Calculated properties

Calculations on Sr2LaGaO5 (Ima2) with HSE06 yield a calculated band gap of 5.22 eV.
Calculations on A-type yttrium oxide with r2SCAN yield a density of 5.54 g/cm³, an energy above competing phases of 55 meV/atom and a cohesive energy of 7.17 eV/atom. As measured, Y2O3 (Ia-3) has a cohesive energy of 7.21 eV per atom (with the zero-point motion left in, extrapolated to 0 K, from enthalpies of formation and atomisation). As measured, Y2O3 (cubic, Ia-3) has a density of 5.03 g/cm³ (theoretical density).
Calculations on monoclinic Sc6As5Se (C2/m) with r2SCAN yield a density of 4.89 g/cm³, an energy above competing phases of -4 meV/atom, a cohesive energy of 5.09 eV/atom and a states at Fermi level of 0.19 per eV per atom.
With r2SCAN, we obtain for monoclinic Zn12ZrTi23O60 (Cm) an energy of formation of -2.80 eV per atom.